DFT results

1. Zn4SnSiO8 [F-43m]: PBE+D3 calculated min. direct gap 1.272 eV
2. Ge$_{3}$SeTe$_{2}$ [C2/m], at 2 GPa: HSE03 calculated min. direct gap 0.299 eV
3. cubic diamond (carbon): GW (G0W0 from PBEsol) calculated min. direct gap 7.303 eV; vs expt.: smallest direct gap = 7.4 eV (diamond, 298 K)
4. cubic lanthanum aluminium oxide [Pm$\bar{3}$m], -1% isotropic strain within the (111) plane: PW91 calculated min. direct gap 3.637 eV; vs expt.: unstrained LaAlO3 (perovskite, R-3c): band gap = 5.6 eV
5. antifluorite dimagnesium stannide [Fm$\bar{3}$m], at 2 GPa: r2SCAN0 calculated min. direct gap 3.277 eV; vs expt.: Mg2Sn (Fm-3m) at ambient pressure: smallest direct gap = 1.2 eV
6. ordered In$_{0.5}$Ga$_{0.5}$Se [I222], +3.6% isotropic strain within the (001) plane: DFT-LDA calculated min. direct gap 0.175 eV
7. KAlSTe [Pmm2], at 4.5 GPa: r2SCAN+rVV10 calculated min. direct gap 0.758 eV
8. SiSe$_{2}$ (silicon(IV) selenide) [P3$_{1}$21], +0.5% isotropic strain within the (0001) plane: PBE0 calculated min. direct gap 3.256 eV
9. HfTi$_{2}$O$_{6}$ [C2]: DFT-LDA calculated min. direct gap 3.882 eV
10. KYS2 [R-3m], on the lattice of KBiS2: HSE06@PBE calculated min. direct gap 4.222 eV
11. ordered Ge$_{0.5}$Sn$_{0.5}$O$_{2}$ [P$\bar{4}$m2], using the HfSnO$_{4}$ cell parameters: WC (remark: doubtful: the gap is so narrow that the bands may be crossed or inverted) calculated min. direct gap 0.139 eV
12. anatase titanium(IV) oxide [I4$_{1}$/amd], [100], [001] shear strain component = +1.5%: GFN1-xTB (tight binding) calculated min. direct gap 1.785 eV; vs expt.: unstrained TiO2 (anatase, I41/amd): smallest direct gap = 3.5 eV
13. ordered Rb$_{0.5}$Na$_{0.5}$HO [Pm]: PBE0 calculated min. direct gap 4.873 eV
14. ordered Cd$_{0.75}$Zn$_{0.25}$Se [Cm], -1% isotropic strain within the (010) plane: GGA-PBEsol calculated min. direct gap 0.637 eV
15. In3GaSe3S, sheet, -2.4% biaxial strain in its plane: HSE06@PBE calculated min. direct gap 2.762 eV
16. ordered Hf$_{0.5}$Zr$_{0.25}$Ti$_{0.25}$O$_{2}$ [Cm], uniaxial strain ε = +1.5% along [001]: GGA-PBE calculated min. direct gap 3.108 eV
17. YInGa$_{2}$O$_{6}$ [P$\bar{3}$m1]: LAK calculated min. direct gap 3.077 eV
18. Ga$_{4}$Al$_{2}$P$_{3}$As$_{3}$ [Cm], +3% strain along [010], no Poisson relaxation: PBE+D3(BJ) calculated min. direct gap 0.775 eV
19. wurtzite cadmium monosulfide, -1.2% isotropic strain within the (0001) plane: PBE0@PBE calculated min. direct gap 2.808 eV; vs expt.: unstrained CdS (P63mc): band gap = 2.58 eV (at 1.3 K)
20. GaAl$_{2}$As$_{2}$Sb [P3m1]: DFT-LDA (remark: doubtful: the gap is so narrow that the bands may be crossed or inverted) calculated min. direct gap 0.059 eV
21. HfZrS4, sheet, +3.6% uniaxial strain along a shortest lattice vector: HSE06@PBE calculated min. direct gap 2.336 eV
22. MgPbGe$_{2}$N$_{4}$ [Cm]: DFT-LDA calculated min. direct gap 1.318 eV
23. LiBiF$_{6}$ (lithium hexafluorobismuthate) [R$\bar{3}$]: HSE06@PBE calculated min. direct gap 5.084 eV
24. Pb$_{2}$SnTiO$_{6}$ [P4mm]: PBEsol+U calculated min. direct gap 2.272 eV
25. Sc$_{2}$O$_{2}$Se [I4/mmm]: r2SCAN meta-GGA calculated min. direct gap 2.533 eV
26. ZnTe (zinc telluride) [P6$_{3}$mc]: MS2 calculated min. direct gap 1.597 eV; vs expt.: ZnTe (F-43m): band gap = 2.39 eV (2 K)
27. cubic PbTiO3 [Pm-3m]: GW (G0W0 from PBE) calculated min. direct gap 2.821 eV
28. ordered Hf$_{0.5}$Ti$_{0.5}$O$_{2}$ [Cmmm], using the GeTiO$_{4}$ cell parameters: GGA-PBEsol calculated min. direct gap 2.635 eV
29. KYSn2O6 [P4/mmm]: HSE06@PBE calculated min. direct gap 3.958 eV
30. SiO$_{2}$ (silicon(IV) oxide) [Ima2], uniaxial strain ε = -1% along [100]: HSE06@PBE calculated min. direct gap 7.679 eV; vs expt.: unstrained SiO2 (P42/mnm): optical gap = 8.75 eV (single crystal, 290 K, optical absorption threshold)
31. SnGeS2, sheet, on the lattice of SnGeSe2: GGA-PBE calculated min. direct gap 1.821 eV
32. ordered Ga$_{0.5}$In$_{0.5}$P [P3m1]: GW (G0W0 from PBE) calculated min. direct gap 1.478 eV; vs expt.: Ga0.5In0.5P (alloy, F-43m): band gap = 1.9 eV (298 K, direct, random alloy (disordered Ga/In))